With PET-MAD-S 1.6 (machine-learned potential), we obtain for P-site Si (site 1 of 2) in Al3P2Sb (P3m1, trigonal) (1 in 18) an energy of substitution of 1.87 eV. With r2SCAN meta-GGA, we obtain for Ir3CoSi2(110) surface (Pmc21, orthorhombic) (6.9 Å film) a computed energy gap of 0.00 eV. With r2SCAN meta-GGA, we obtain for HfNi2Si2(100) surface (P4/nmm, tetragonal) (5.5 Å film) an average distance from each atom to its closest neighbor of 2.356 Å, a geometric slab thickness excluding atomic radii of 4.160 Å and a smallest interatomic separation of 2.214 Å. With PET-OMAD-S (machine-learned potential), we obtain for SrLaCuSe3(010) surface (P21/m, monoclinic) (6.2 Å film) a surface formation energy of 0.72 J/m^2. Calculations on Cu-site Ni in θ-CuGa2 (1 in 8) with r2SCAN meta-GGA (remark: doubtful) yield an energy of substitution of -0.74 eV. With r2SCAN+D3(BJ), we obtain for Sb2Te3 (C2/m) an average volume per atom of 32.7 Å³/atom. When Sb2Te3 (R-3m) is measured, the volume is 31.97 Å³/atom (302 K, diffraction). With HSE06 hybrid DFT, we obtain for a neutral Y vacancy (site 3 of 3) in Y5S7 (C2/m, monoclinic) (36-atom cell, S-rich) (remark: doubtful: it includes the strain energy of another functional's geometry) an energy of formation of -2.20 eV. Calculations on neutral Ga on the Te site in a sheet of ordered GaTe0.5Se0.5 (32-atom cell) with r2SCAN+D3(BJ) yield a computed largest E_g near the Fermi energy of 0.644 eV and a computed occupied-unoccupied gap of 0.215 eV. Calculations on Ca-site Na (site 2 of 3) in Ca5AuSi2 (Fmmm, orthorhombic) (1 in 20) with HSE06 hybrid DFT yield a density of states within about 0.4 eV of the Fermi energy of 0.425 states/eV per atom. With rev-vdW-DF2, we obtain for ordered Sb8Te0.5Se2.5 (P2/m, monoclinic) a formation energy referenced to the R-3m phases of Sb8Te3 and Sb8Se3 of 6.601 meV/atom. Calculations on Ge-site W (site 2 of 3) in triclinic CaGe2O5 (1 in 12) with GGA-PBEsol yield an energy of substitution of 0.40 eV. Calculations on NbNi3(10-10) surface (P63/mmc, hexagonal) (8.8 Å film) with r2SCAN meta-GGA yield a density of states within about 0.2 eV of the Fermi energy of 0.485 states/eV per atom. With PET-MAD-S 1.6 (machine-learned potential), we obtain for ordered Sr0.2Ca0.8S (C2/m, monoclinic) (remark: without LO-TO splitting) a maximum zone-center phonon frequency (no LO-TO splitting) of 284 cm^-1. Calculations on L12 ScRh3 with HSE06 hybrid DFT (remark: doubtful: it includes the strain energy of another functional's geometry) yield an enthalpy of formation of -0.78 eV per atom. Measurements on it find a formation enthalpy of -206.8 kJ/mol (powder, direct synthesis calorimetry). Calculations on Cu-site Ru in chalcostibite CuSbS2 (1 in 8) with PBEsol+DMFT yield a highest long-lived on-site d-electron moment in the paramagnetic (PM) phase of 0.555 Bohr magnetons and a largest instantaneous d-shell magnetic moment of 1.448 Bohr magnetons. With HSE06 hybrid DFT, we obtain for Fe2Al(001) surface (I41/amd, tetragonal) (5.6 Å film) (remark: doubtful: it includes the strain energy of another functional's geometry) a surface formation energy of 1.79 J/m^2. With HSE06+D3(BJ), we obtain for a neutral Sn vacancy in MgSnO2 (Aem2) (32-atom cell) a computed largest E_g near the Fermi energy of 2.284 eV and a computed occupied-unoccupied gap of 2.284 eV. Calculations on a neutral Te vacancy in AuAsTe (Pnma, orthorhombic) (24-atom cell) with r2SCAN meta-GGA yield a density of states within about 0.4 eV of the Fermi energy of 0.335 states/eV per atom. With TASK, we obtain for Ir substituting for Pt in 1T-PtSe2 (P-3m1) (1 in 18) a density of states within about 0.4 eV of the Fermi energy of 0.117 states/eV per atom. Calculations on Cd8SeS3Te4 (Pm, monoclinic) with MACE-MPA-0 (machine-learned potential) yield a shear sound speed (polycrystalline) of 1.602 km s⁻¹ and a Debye temperature from elastic wave velocities of 169.0 K. Calculations on TiCo2Al (Imm2, orthorhombic) with PET-OMat-S (machine-learned potential) yield an enthalpy of formation of -0.42 eV per atom. In the lab, TiCo2Al (Fm-3m) shows a formation enthalpy of -0.57 eV/atom (powder, 298 K, high-temperature direct synthesis calorimetry). With HSE06 hybrid DFT, we obtain for Mg-site Cd (next to 12 Cu and 4 Mg) in SrMg3Cu8 (P3m1, trigonal) (1 in 9) an energy of substitution of 0.20 eV. Calculations on HfIrCoIn(110) surface (F-43m, cubic) (4.5 Å film) with HSEsol (remark: doubtful) yield a density of states within about 0.2 eV of the Fermi energy of 0.396 states/eV per atom. Calculations on Pt2BiTe3 (P-3m1, trigonal) with r2SCAN meta-GGA yield a density of states within about 0.4 eV of the Fermi energy of 0.399 states/eV per atom.